First-principles data

| Formula | Symmetry | lab value | Method | Calculated band gap [eV] |
|---|---|---|---|---|
| orthorhombic TiIn3 | Cmmm | - | r²SCAN | 0.00 |
| orthorhombic CaBrCl (calcium bromide chloride) | Pca21 | - | G0W0 with spin-orbit coupling | 7.05 |
| monoclinic AgAuBr2 | C2 | - | HSE | 2.89 |
| orthorhombic LiI·H2O | Pmma | - | HSE | 4.81 |
| orthorhombic Rb2SnAs2 | Ibam | - | G0W0 with spin-orbit coupling | 1.94 |
| O3-NaRhO2 | - | band gap 1.8 eV (298 K, UV-vis diffuse reflectance) | HSE | 3.25 |
| tetragonal Ba2NF | I41/amd | - | HSE | 1.16 |
| orthorhombic CsCuO | Cmcm | - | an optimally tuned hybrid with spin-orbit coupling | 2.99 |